Compound, Symmetry, Theory, Largest spin moment on one atom [μB], Poisson's ratio (Hill average), Longitudinal speed of sound in a polycrystal [km/s], Transverse speed of sound in a polycrystal [km/s], Elastic Debye temperature [K], measured
FeCo2Si, Fm-3m, DFT (PBEsol), 2.667, 0.338, 6.620, 3.276, 497.4, "ordered moment 2.6 μB (L2_1 full Heusler, for Fe, 300 K, XMCD at L2)"